DFT results

DFT-r2SCAN predicts that SbTe2 in C2/m has a formation energy per atom of -0.06 eV/atom.
DFT-PBEsol gives tetragonal Rb2TeCl4Br2 in I4/mmm, no. 139 an average volume per atom of 31.2 Å^3/atom.
DFT-PBEsol predicts that orthorhombic AlGa6PSb6 in Imm2, no. 44 (-3% (001) biaxial strain) (remark: doubtful: the gap is so narrow that the bands may be inverted) has a harmonic average of the effective mass of holes over crystal directions of 0.166 m0.
DFT-r2SCAN predicts that rhombohedral NiVLa2O6 in R-3, no. 148 (remark: not the ground state) has an average volume per atom of 11.8 Å^3/atom.
DFT-r2SCAN predicts that trigonal In2TaZr3C2 in P3m1, no. 156 has a volumetric mass density of 8.359 g cm⁻³, an average nearest-neighbor distance of 2.473 Å, an a of 3.309 Å, a c lattice constant of 14.84 Å and a mean distance between the tantalum site and the 3 closest atoms of 2.208 Å.
MACE-MPA-0 (machine-learned potential) predicts that body-centered cubic V (-1% (111) biaxial strain) has an average volume per atom of 13.2 Å^3/atom. As measured, unstrained V (Im-3m) has a volume of 13.78 Å³/atom (diffraction).
DFT-r2SCAN gives rhombohedral NiCo3Zr2 in R-3m, no. 166 an a of 4.863 Å, a c lattice constant of 11.80 Å, a volumetric mass density of 8.613 g cm⁻³, an average nearest-neighbor distance of 2.556 Å, a shortest bond length from Zr to its first coordination sphere of 2.834 Å and a largest Zr–ligand distance in the first coordination shell of 2.978 Å.
DFT-HSE06 gives wurtzite ZnO in P63mc, no. 186 (shear strain of +1.5% between the [11-20] and [1-100] directions) an average nearest-neighbor distance of 1.982 Å, a shortest bond length from O to its first coordination sphere of 1.982 Å and a largest O–ligand distance in the first coordination shell of 1.992 Å.
LAK predicts that monoclinic Al6AsP5 in Cm, no. 8 (ε_[001] = -1%, uniaxial) has a me* of 0.35 m0.
DFT-PBEsol gives orthorhombic Co2La2Mg in Cmmm, no. 65 (+2.4% uniaxial deformation along [001], cell otherwise fixed) a total magnetic moment per atom of 0.29 Bohr magnetons per atom.
DFT-r2SCAN gives monoclinic ordered Mg0.5Hg0.5S in C2/c, no. 15 a formation energy per atom of -0.90 eV/atom.
WC gives tetragonal NiZnN in P4/mmm, no. 123 (remark: doubtful: the average over energy may be far from the value at the Fermi level itself, and can even change the other way) a DOS near EF (about ±0.2 eV) of 0.755 states/eV per atom.